DFT results

With PBE+U, we obtain for Ca₅V₅O₁₄ [#1] an E_f of -2.88 eV atom⁻¹.

Calculations on Ag [Fm-3m] with PET-OMat-S (machine-learned potential) yield an isotropic shear modulus μ (Hill approximation) of 21.85 GPa, a Young's modulus (Voigt–Reuss–Hill average) of 60.51 GPa, an elastic constant C11 of 102.4 GPa, an elastic constant C12 of 79.87 GPa and an elastic constant C44 of 33.95 GPa. Measurements on Ag (Fm-3m) find a shear modulus of 30.3 GPa (293 K, isotropic aggregate), a Young's modulus of 75.8 GPa (fcc, average), a C11 of 124 GPa (A1, single crystal, 298 K, adiabatic), a C12 of 89.7 GPa (fcc, single crystal, 298 K) and a C44 of 45.4 GPa (fcc, single crystal, 298 K, adiabatic).

Calculations on PdNi [#166] (+2% biaxial strain parallel to (0001)) with MACE-MPA-0 (machine-learned potential) yield a V/N of 13.7 Å³/atom.

With GGA-PBEsol, we obtain for Hf₂ZrSiO₈ [#119] (+0.75% biaxial strain parallel to (001)) (remark: doubtful) a distance from oxygen to the furthest atom in its first coordination sphere of 2.068 Å.

With WC, we obtain for alpha-titanium [#194] an electronic density of states near the Fermi level (within about 0.2 eV) of 1.069 states/eV per atom, a ⟨vF⟩ of 2.744 10⁵ m/s, a Drude ħω_p (rms average over x, y and z) of 3.919 eV, an unscreened plasma energy in the basal plane of 3.891 eV, a c-axis Drude plasma frequency of 3.974 eV and an orientation-averaged ρλ product of 11.44 10⁻¹⁶ Ω m². Measurements on it find a plasma energy of 2.52 eV (Drude fit by eye to infrared optical constants).

Calculations on CaPd₂P₂ [#139] with PET-OMat-S (machine-learned potential) yield a lowest zone-center optical phonon frequency (negative if imaginary) of 60.39 cm-1.

Calculations on Bh-ordered CoPt with GGA-PBEsol yield a magnetic moment per atom of 1.09 μB/atom. Measurements on CoPt (L1_0, P4/mmm) find a saturation moment per atom of 0.95 μB (sample only partially ordered, neutron diffraction).

With r²SCAN, we obtain for Sc₃InN₄ [#12] (C2/m-type order, 42% pairs of dissimilar atoms) an energy difference ΔE with respect to the C2/m arrangement having 46% dissimilar-atom pairs of -6.714 meV/atom.

Calculations on InAl₄GaN₆ [#156] (+2% biaxial strain parallel to (10-10)) with LDA yield a V/N of 11.5 Å³/atom.

With HSE06@PBE, we obtain for Mo₄S₃Se₅ [#8] a theoretical minimum direct band gap of 1.628 eV.

Calculations on B20 RhSn (uniaxially strained by +0.5% along [110]) with r²SCAN yield a V/N of 17.2 Å³/atom. When unstrained RhSn (P213) is measured, the volume is 16.90 Å³/atom (diffraction).

Calculations on Ni4GeSi3 [Pm] with GGA-PBEsol yield a V/N of 12.1 Å³/atom.

With optB86b-vdW, we obtain for ReAsF [P-6m2] a V/N of 14.8 Å³/atom.

With PET-OMat-S (machine-learned potential), we obtain for Hg₂ZnTe₃ [#5] an isotropic shear modulus μ (Hill approximation) of 10.66 GPa and a Young's modulus (Voigt–Reuss–Hill average) of 26.32 GPa.

With PBE+U, we obtain for Ca5V2BiO10 [P1] an E_f of -2.86 eV atom⁻¹.

With MS2, we obtain for CoAg₂Cu [#25] (+3% biaxial strain parallel to (001)) a magnetic moment per atom of 0.49 μB/atom.

Calculations on ZrMoN2 [P-3m1] with WC yield a ⟨vF⟩ of 3.443 10⁵ m/s.

Calculations on h-boron nitride [#194] with LDA (remark: without LO-TO splitting) yield an ω_max(Γ) of 1398 cm-1. As measured, it has a highest zone-centre phonon of 1366 cm⁻¹ (hexagonal, AA' stacking, Raman spectroscopy).

Calculations on TiSiO4 [Cmmm] (on the lattice of SiGeO4) with GGA-PBE (remark: without LO-TO splitting) yield an ω_max(Γ) of 895 cm-1.

Calculations on Sc₃InAl₂N₆ [#5] (uniaxially strained by -3% along [001]) with r²SCAN yield a distance from aluminum to the furthest atom in its first coordination sphere of 2.153 Å and an average lateral strain of 0.667 %.

With PET-MAD-S 1.6+D3(BJ) (machine-learned potential), we obtain for Janus SnSSe [#156] (+3.6% strain along the [11-20] axis, no transverse cell relaxation) a strain energy of 10.56 meV/atom and an applied uniaxial stress (σ > 0 for tension) of 3.644 GPa.

With r²SCAN, we obtain for beta-beryllia (+2% biaxial strain parallel to (001)) a static dielectric constant ε0 of 7.1. Measurements on unstrained BeO (P63mc) find a static permittivity of 6.5 (ceramic, at 1 MHz).

Calculations on zinc-blende CdTe [F-43m] with GGA-PBE yield a hole effective mass (harmonic mean over directions) of 0.137 m_e. When CdTe (F-43m) is measured, the hole mass is 0.66 m_e (zincblende, 77 K).

Calculations on IrCoPdSi₆ [#156] (under 4.5 GPa pressure) with PET-MAD-S 1.6 (machine-learned potential) yield a V/N of 14.1 Å³/atom.